{"formula": "orthorhombic TaNb2Si6 (tantalum niobium silicide)", "sg": "C222", "xc": "DFT (LDA)", "DOS near E_F (about ±0.4 eV) [states/eV per atom]": 0.314}
{"formula": "orthorhombic MgZr3N (magnesium zirconium nitride)", "sg": "Pmmm", "case": "Va_N (q = 0) center, cell size N_atoms = 30", "xc": "hybrid DFT (HSE06)", "DOS near E_F (about ±0.4 eV) [states/eV per atom]": 0.505}
{"formula": "hcp Mg", "sg": "P63/mmc", "case": "Pb_Mg center, 1 of 36 replaced", "xc": "r2SCAN+D3(BJ)", "DOS near E_F (about ±0.4 eV) [states/eV per atom]": 0.344}
{"formula": "orthorhombic intermetallic ScIrGa", "sg": "Pnma", "xc": "rMS-RPBEl", "DOS near E_F (about ±0.4 eV) [states/eV per atom]": 0.522}
{"formula": "monoclinic intermetallic Ca3Mg3In8", "sg": "C2/m", "xc": "HISS", "DOS near E_F (about ±0.4 eV) [states/eV per atom]": 0.283}
{"formula": "tetragonal Sr5Ge3 (strontium germanide)", "sg": "I4/mcm", "case": "Ga_Ge center (8-fold site), 1 of 12 replaced", "xc": "hybrid DFT (HSE06)", "DOS near E_F (about ±0.4 eV) [states/eV per atom]": 0.487}
{"formula": "hexagonal ZrO", "case": "Sb_Zr center (6-fold site), x_Sb = 16.7%", "xc": "hybrid DFT (HSE06)", "DOS near E_F (about ±0.4 eV) [states/eV per atom]": 0.225}
{"formula": "hexagonal intermetallic YPd2Al", "sg": "P63/mmc", "case": "Y_Al (q = 0) center, cell size N_atoms = 32", "xc": "hybrid DFT (HSE06)", "DOS near E_F (about ±0.4 eV) [states/eV per atom]": 0.466}
{"formula": "tetragonal Ru2ZnO6 (ruthenium zinc oxide)", "sg": "P42/mnm", "case": "Ir_Ru center, 1 of 8 replaced", "xc": "vdW-DF2", "remark": "doubtful: the average over energy may be far from the value at the Fermi level itself, and can even change the other way", "DOS near E_F (about ±0.4 eV) [states/eV per atom]": 0.592}
{"formula": "tetragonal V5Ga2Si (vanadium gallium silicide)", "sg": "I4/mcm", "case": "Al_Ga center, x_Al = 25%", "xc": "DFT (LDA)", "DOS near E_F (about ±0.4 eV) [states/eV per atom]": 0.645}
{"formula": "tetragonal intermetallic LaAu5Ga2Sn", "sg": "P4/mmm", "case": "Cu_Ga center, 1 of 8 replaced", "xc": "hybrid DFT (HSE06)", "DOS near E_F (about ±0.4 eV) [states/eV per atom]": 0.345}
{"formula": "Ta2Ru3Rh3", "sg": "Pm", "xc": "DFT-PBEsol", "DOS near E_F (about ±0.4 eV) [states/eV per atom]": 0.927, "excess enthalpy over a mechanical mixture of P63/mmc TaRh3 and P63/mmc TaRu3 [meV per atom]": -1.416}
{"formula": "cubic Mg7TiH16 (magnesium titanium hydride)", "sg": "Fm-3m", "case": "Va_Mg (q = 0) center (site 2 of 2), cell size N_atoms = 24", "xc": "hybrid DFT (HSE06)", "DOS near E_F (about ±0.4 eV) [states/eV per atom]": 0.056, "net spin magnetization integrated over the cell [μB]": 0.872, "largest single-site spin moment (m_max) [μB]": 0.585}
{"formula": "tetragonal intermetallic HfMoGa6", "sg": "P4/mmm", "xc": "DFT (r2SCAN)", "DOS near E_F (about ±0.4 eV) [states/eV per atom]": 0.374}
{"formula": "ScCo4Al3", "sg": "P4/mmm", "xc": "DFT (r2SCAN)", "DOS near E_F (about ±0.4 eV) [states/eV per atom]": 0.404}
{"formula": "hexagonal Mo4AlGeC2", "sg": "P-6m2", "case": "Sb_Ge center, 1 of 4 replaced", "xc": "r2SCAN-L", "DOS near E_F (about ±0.4 eV) [states/eV per atom]": 0.621}
{"formula": "tetragonal intermetallic Cu5Al4", "sg": "I4/mmm", "case": "Pd_Cu center (next to 4 Al and 8 Cu), 1 of 15 replaced", "xc": "DFT (r2SCAN)", "DOS near E_F (about ±0.4 eV) [states/eV per atom]": 0.237}
{"formula": "tetragonal intermetallic PrCu9Cd2", "sg": "P4/mbm", "xc": "DFT-PBEsol", "remark": "doubtful", "DOS near E_F (about ±0.4 eV) [states/eV per atom]": 0.913}
{"formula": "orthorhombic Cu2MnGeS4", "sg": "Fmm2", "xc": "DFT-PBEsol", "DOS near E_F (about ±0.4 eV) [states/eV per atom]": 0.148, "spin polarization around the Fermi energy [%]": 24.19, "largest single-site spin moment (m_max) [μB]": 4.051, "lab value": "Cu2MnGeS4 (Pmn21): ordered moment 4.3 μB (for Mn, neutron diffraction)"}
{"formula": "LaCuAuGe2", "sg": "I-4m2", "case": "neutral Cu vacancy, 25-atom cell", "xc": "DFT-PBEsol", "DOS near E_F (about ±0.4 eV) [states/eV per atom]": 0.322}
{"formula": "Mg2In5Bi", "sg": "Pbam", "xc": "BEEF-vdW", "DOS near E_F (about ±0.4 eV) [states/eV per atom]": 0.449}
{"formula": "trigonal GaBiSe2Te", "sg": "P3m1", "xc": "rev-vdW-DF2", "DOS near E_F (about ±0.4 eV) [states/eV per atom]": 0.155}
{"formula": "2H-TaSe2", "sg": "P63/mmc", "case": "Sb_Ta center, 1 of 8 replaced", "xc": "rVV10", "remark": "doubtful: the cells may differ in a second way, such as a distortion that only some of them made, so their differences needn't come from the stated change", "DOS near E_F (about ±0.4 eV) [states/eV per atom]": 0.605}
{"formula": "hexagonal TaCrAlC (tantalum chromium aluminum carbide)", "sg": "P-6m2", "case": "Va_Cr (q = 0) center, cell size N_atoms = 32", "xc": "DFT-PBEsol", "DOS near E_F (about ±0.4 eV) [states/eV per atom]": 0.521, "largest single-site spin moment (m_max) [μB]": 0.000}